Calculated properties

Crystal & Symmetry & Case & Theory & Remark & Result & measured \\
\hline
Pb3Sn2S4Se & R3m & +0.8% biaxial strain in the (0001) plane & DFT (r2SCAN) & - & mean atomic volume 26.5 Å³ per atom & - \\
Co2HfSi2 & I4/mmm & +0.75% (100) biaxial strain & DFT (r2SCAN) & - & c lattice constant 9.626 Å; ρ 8.879 g/cm^3; mean nearest-neighbor separation 2.350 Å; shortest Co nearest-neighbour distance 2.220 Å; longest Co bond length in the first coordination shell 2.230 Å; strain perpendicular to the (100) plane -0.581 % & - \\
CsRbMg2As2 & P4mm & - & hybrid DFT (HSE06) & - & calculated band-gap energy 1.79 eV & - \\
MnCoIrSn & Pmmm & - & optB88-vdW & - & net magnetization 1.14 μB per atom & - \\
GaAl2P2Sb & Imm2 & - & DFT (LDA) & without LO-TO splitting & highest Γ-point phonon frequency 422 cm^-1 & - \\
ScFeB2O6 & R-3 & - & hybrid DFT (HSE06) & not the ground state & largest local magnetic moment (spin contribution) 4.250 Bohr magnetons & - \\
Co2CuSn & P4/mmm & - & rVV10 & - & D(E) averaged from about 0.4 eV below to about 0.4 eV above E_F 1.076 states/eV per atom; spin polarization around the Fermi energy -50.46 %; largest local magnetic moment (spin contribution) 0.621 Bohr magnetons & - \\
Sc3CoAl3Ge2 & P-62m & - & hybrid DFT (HSE06) & without LO-TO splitting & highest Γ-point phonon frequency 387 cm^-1 & - \\
AlAsO4 & I-4 & +3% biaxial strain in the (001) plane & DFT (r2SCAN) & - & calculated band-gap energy 5.19 eV & - \\
Zn4Hg2Se2TeS3 & C2 & - & DFT-PBEsol & - & formation energy from the elements -0.49 eV atom⁻¹ & - \\
RbLi2BiBr3Cl3 & P1 & +1% biaxial strain in the (100) plane, other dimensions held & r²SCAN+D3(BJ) & - & ε_∞ (isotropic average) 2.888; directionally averaged long-wavelength refractive index 1.700 & - \\
W2MoPt & P4/mmm & - & hybrid DFT (HSE06) & - & calculated band-gap energy 0.00 eV & - \\
Pd & Fm-3m & +0.75% biaxial strain in the (111) plane & rMS-RPBEl & - & D(E) averaged from about 0.2 eV below to about 0.2 eV above E_F 2.129 states/eV per atom; average band velocity magnitude at E_F 3.008 10⁵ m/s; direction-averaged Drude plasma frequency 7.355 eV; Drude plasma frequency for light polarized in the basal plane 7.259 eV; Drude ħω_p (c-axis component) 7.543 eV; bulk resistivity × MFP, directional mean 4.351 10⁻¹⁶ Ω m² & unstrained Pd (Fm-3m): plasma energy = 5.67 eV (from infrared Drude fit, optical), plasma energy = 6.5 eV (crystalline, Drude range up to 0.16 eV, damping 0.16 eV, optical), plasma energy = 5.46 eV (Drude fit by eye to infrared optical constants) \\
Ba2AgCu & R3m & -3% (11-20) biaxial strain & HISS & - & calculated band-gap energy 0.00 eV & - \\
LiTiRhGe & F-43m & - & DFT-PBEsol & without LO-TO splitting & highest Γ-point phonon frequency 440 cm^-1 & - \\
CdHe2SnF6 & Fm-3m & - & DFT-PBEsol & - & G_Hill 23.67 GPa; Young's modulus (Voigt–Reuss–Hill average) 64.08 GPa; single-crystal elastic constant C11 166.0 GPa; single-crystal elastic constant C12 26.39 GPa; single-crystal elastic constant C44 9.10 GPa & - \\
Sc2Ni5RhB4 & Cmmm & - & optB88-vdW & doubtful: the cell and its end members may not have kept one structure & mixing energy relative to ScRh3B2 and ScNi3B2 in the P6/mmm structure -5.753 meV atom⁻¹ & - \\
ErWO4 & Cmmm & - & PBEsol+SOC & - & net magnetization 0.31 μB per atom & - \\
Ti3HfCN3 & P4mm & - & AM05 & - & D(E) averaged from about 0.2 eV below to about 0.2 eV above E_F 0.347 states/eV per atom & - \\
LaPd2As2 & Fmmm & - & optB88-vdW & - & D(E) averaged from about 0.4 eV below to about 0.4 eV above E_F 0.355 states/eV per atom & - \\
Sc2Zr2BiSb & I4mm & - & DFT (r2SCAN) & without LO-TO splitting & highest Γ-point phonon frequency 228 cm^-1 & - \\
Sc2N & P63mc & +3.6% biaxial strain in the (11-20) plane & DFT-PBEsol & - & D(E) averaged from about 0.2 eV below to about 0.2 eV above E_F 0.925 states/eV per atom; energy difference ΔE with respect to the unstrained lattice 27.16 meV atom⁻¹; average in-plane stress (σ_xx + σ_yy)/2 (tensile > 0) 7.131 GPa & - \\
Sn4SiGe3 & Cm & - & HISS & - & calculated smallest direct gap 0.323 eV & - \\
In3BO3 & P6_3/m & - & DFT-PBEsol & without LO-TO splitting & highest Γ-point phonon frequency 1213 cm^-1 & - \\
NbZn6Sn & P4/mmm & - & WC & - & D(E) averaged from about 0.2 eV below to about 0.2 eV above E_F 0.399 states/eV per atom & - \\
Co2NiAl & P4/mmm & at 12 gigapascals & DFT-PBEsol & - & minimum optical phonon frequency ω_min at the Γ point (imaginary modes negative) 208.9 cm^-1 & - \\
InAu2Al & P4/mmm & - & MACE-MPA-0 (machine-learned potential) & doubtful: it relaxed to a cell whose proportions differ from the given one's by over 8% & formation energy from the elements -0.13 eV atom⁻¹ & - \\
Zr3Nb2TiN6 & P3m1 & - & DFT (r2SCAN) & doubtful & resistivity ρ at 300 K 89.6 μΩ-cm & - \\
MgIn2SiO6 & R-3 & - & DFT (LDA) & - & bulk elastic modulus 165 GPa & - \\
Li2LaYSe4 & P2/m & - & DFT-PBEsol & - & static k value 20.3 & - \\
Si2Ge3C & Imm2 & at 20 gigapascals & GFN1-xTB (tight binding) & without LO-TO splitting & highest Γ-point phonon frequency 643 cm^-1 & - \\
LaZn2P2 & I4/mmm & - & PET-OMat-S (machine-learned potential) & - & single-crystal elastic constant C44 22.35 GPa; Poisson's ratio ν_H in the Hill approximation 0.313; isotropic aggregate V_P 4.615 km s⁻¹; polycrystalline shear wave velocity 2.408 km s⁻¹; Debye characteristic temperature from elastic data 301.1 K & - \\